Ca2Rh2Ag [C2/m] was studied in SCAN+rVV10, where its average volume per atom equals 20.7 A^3/atom.

Within PET-MAD-S 1.6 (machine-learned potential), BaZnO2 [P3121] (-3% uniaxial strain along [1-100]) is found to have an average volume per atom of 16.6 A^3/atom. Experimentally, unstrained BaZnO2 (P3121) has a volume of 16.84 Å³/atom (diffraction).

Li3NbO4 [I4/mmm] (+1.5% biaxial strain in the (110) plane) was studied in HSE06 hybrid DFT, where its average volume per atom equals 9.1 A^3/atom. Experimentally, unstrained Li3NbO4 (C2/m) has a volume of 9.39 Å³/atom (20 K, diffraction).

Within rVV10, GaBrI2 [C2/m] (at 4.5 GPa) is found to have an average volume per atom of 31.9 A^3/atom.

Within r2SCANh, K2AuCoO4 [Pm] is found to have an average volume per atom of 18.1 A^3/atom.

Within PET-MAD-S 1.6 (machine-learned potential), PdAu2Sn4 [R-3m] (+3% uniaxial strain along [0001]) is found to have an average volume per atom of 23.2 A^3/atom.

Within PET-MAD-S 1.6 (machine-learned potential), Cd4Hg2Se2TeS3 [C2] (at 4 GPa) is found to have an average volume per atom of 26.4 A^3/atom.

Within PET-OMat-S (machine-learned potential), WMn2Pt [P4/mmm] (+0.8% uniaxial strain along [110]) is found to have an average volume per atom of 13.8 A^3/atom.

Within BEEF-vdW, HfTiTa4 [F-43m] is found to have an average volume per atom of 19.7 A^3/atom.

AsS2 [C2/m] was studied in rVV10, where its average volume per atom equals 22.3 A^3/atom.

BaAlGaTe4 [P-42m] was studied in DFT (PBEsol), where its average volume per atom equals 33.8 A^3/atom.

AgGa3As2Se2 [P-4m2] was studied in r2SCAN meta-GGA, where its average volume per atom equals 23.9 A^3/atom.

SrPb2SnO [P4/mmm] was studied in vdW-DF-cx, where its average volume per atom equals 25.0 A^3/atom.

Within SevenNet-0 (machine-learned potential), Zn3CoN [P4/mmm] is found to have an average volume per atom of 12.3 A^3/atom.

Within DFT (PBEsol), Cd3Zn3S2Te4 [Cm] (+1.5% biaxial strain in the (001) plane) is found to have an average volume per atom of 28.3 A^3/atom.

Within r2SCAN meta-GGA, Rh2CdIn [P4/mmm] is found to have an average volume per atom of 16.3 A^3/atom.